## Ti2NbCo3 (Imma, orthorhombic)
DFT (PBEsol) results
density of states within about 0.4 eV of the Fermi level: 0.840 states/eV per atom
shear modulus (Hill average): 76.11 GPa
Young's modulus (Hill average): 203.4 GPa
Poisson's ratio (Hill average): 0.336
longitudinal speed of sound in a polycrystal: 6.264 km/s
transverse speed of sound in a polycrystal: 3.110 km/s

## In3AlAs2Sb2 (P3m1), (11-20) surface, 6.6 Å film
HSE06 hybrid DFT results
calculated band gap: 1.30 eV

## Cr4Ru8BeSn3 (Pm-3m)
r2SCAN meta-GGA results
remark: not the ground state
volume: 14.2 Å³/atom

## AgPd2AuO4 (P2/m, monoclinic), N_O (3-fold site), 1 of 12 replaced
r²SCAN+D3(BJ)-ATM results
calculated gap between filled and empty levels: 0.000 eV

## MgTiTa2O8 (C2, monoclinic), neutral V_Ta (8-fold site), 48-atom supercell
HSE06 hybrid DFT results
mean outward shift of the defect site's first shell of neighbours: 0.311 Å
largest shift of a host atom: 0.700 Å

## brownmillerite Ca2Al2O5, Zn_Al (6-fold site), 1 of 8 replaced
r2SCAN meta-GGA results
calculated widest gap near the Fermi level: 4.443 eV
calculated gap between filled and empty levels: 0.000 eV

## Ba3PbCu4Te8 (I4mm)
r2SCAN meta-GGA results
density: 6.407 g/cm³
mean distance to the nearest neighbour: 2.798 Å
lattice constant a: 6.890 Å
lattice constant c: 20.68 Å
mean distance from Ba to its 14 nearest neighbours: 3.788 Å
mean distance from Pb to its 14 nearest neighbours: 4.015 Å

## Zn8SSe7 (R3m, rhombohedral), neutral V_Zn (site 6 of 8), pure-element reservoirs, 48-atom supercell
PET-OMat-S (machine-learned potential) results
defect formation energy: 2.91 eV

## TaO2 (P21/c, monoclinic)
SG4 results
calculated band gap: 0.00 eV
expt.: TaO2 (P42/mnm): band gap 0.3 eV (film, spectroscopic ellipsometry)

## Cs8Ag3AuBi4 (C2/m, monoclinic)
r2SCAN meta-GGA results
volume: 44.4 Å³/atom

## Mn2Ni5Ge (Pbam, orthorhombic), neutral Ni_Ge, 32-atom supercell
DFT (PBEsol) results
density of states within about 0.4 eV of the Fermi level: 0.715 states/eV per atom
spin polarisation near the Fermi level: 15.55 %
net spin moment of the cell: 36.59 μB
largest spin moment on one atom: 3.302 μB

## C40 CrSi2, Zn_Si, 1 of 18 replaced
SevenNet-0+D3(BJ) (machine-learned potential) results
substitution energy: 1.14 eV

## La4AgZn2Al(10-10) slab (R-3m, rhombohedral), film thickness 7.6 Å
r2SCAN meta-GGA results
surface energy: 0.97 J/m2

## Nb4Mn4Ni4AlGa3 (P-43m)
HSE12 results
density of states within about 0.4 eV of the Fermi level: 0.457 states/eV per atom

## LiNbO3-type MgTiO3 (R3c, rhombohedral), Br_O, 1 of 24 replaced
DFT (PBEsol) results
substitution energy: 5.77 eV

## HfGeO4 (C2/c, monoclinic)
r2SCAN meta-GGA results
lattice constant a: 6.852 Å
lattice constant b: 10.47 Å
lattice constant c: 4.845 Å

## Cu6TaVTe8 (P-4m2, tetragonal), neutral Te_Cu (site 1 of 3), pure-element reservoirs, 32-atom supercell
PET-OMat-S (machine-learned potential) results
defect formation energy: 2.39 eV

## CsRbMgFeH6 (P3m1, trigonal)
PET-OMat-S (machine-learned potential) results
bulk modulus: 21 GPa

## TaAl (P63/mmc)
r2SCAN meta-GGA results
energy of formation: -0.23 eV/atom
expt.: TaAl (phase not stated): formation enthalpy -19.2 kcal/mol (298 K)

## GaP (R-3m), (0001) surface, 6.4 Å film
PBEsol+D3 results
calculated smallest direct gap: 1.987 eV
expt.: bulk GaP (zincblende, F-43m): smallest direct gap 2.8 eV (0 K)

## Ga5PSb4 (I-4, tetragonal), Sn_Ga (next to 4 Sb), 1 of 20 replaced
HSE06 hybrid DFT results
calculated widest gap near the Fermi level: 0.867 eV
calculated gap between filled and empty levels: 0.000 eV

## A15 Ta3Sn, Ru_Sn, 1 of 8 replaced
DFT (PBEsol) results
density of states within about 0.4 eV of the Fermi level: 0.930 states/eV per atom

## Rb2KAs (P63/mmc, hexagonal), neutral F_i, 32-atom supercell
DFT (PBEsol) results
density of states within about 0.4 eV of the Fermi level: 1.043 states/eV per atom

## Cu6Al (R-3m)
PET-MAD-S 1.6 (machine-learned potential) results
volume: 12.0 Å³/atom

## CaHCl2 (P-1, triclinic), Se_Cl (site 1 of 2), 1 of 20 replaced
HSE06 hybrid DFT results
calculated widest gap near the Fermi level: 3.949 eV
calculated gap between filled and empty levels: 1.925 eV
net spin moment of the cell: 1 μB
largest spin moment on one atom: 0.721 μB

## Hf5Te4 (I4/m), Y substituting for Hf (12-fold site), 20% Y
r2SCAN meta-GGA results
density of states within about 0.4 eV of the Fermi level: 0.678 states/eV per atom

## Mn3PtN (P-4m2, tetragonal), neutral V_Mn (site 1 of 2), pure-element reservoirs, 40-atom supercell
DFT (PBEsol) results
defect formation energy: 1.35 eV

## Sc4ZrO (P-1, triclinic), neutral Zr_i, 36-atom supercell
r²SCAN+SOC results
density of states within about 0.4 eV of the Fermi level: 0.999 states/eV per atom

## TlAt(001) slab (Fm-3m, cubic), film thickness 3.5 Å
r2SCAN meta-GGA results
electron affinity: 2.63 eV

## LaY2Sc2, thin (101)-oriented layer, thickness: approx. 12 Å, indexing: ordered cell, substitution: Hf for outermost Sc
DFT (PBEsol) results
work function: 3.09 eV

## Ru3Pt2 (I4/mmm), neutral Ru-on-Pt antisite, 25-atom cell, Pt-rich
SCAN results
remark: doubtful: it includes the strain energy of another functional's geometry
defect formation energy: 0.11 eV

## Lu2S2Te(010) slab (Immm, orthorhombic), film thickness 7.8 Å
DFT-LDA results
remark: doubtful: it includes the strain energy of another functional's geometry
surface energy: 0.57 J/m2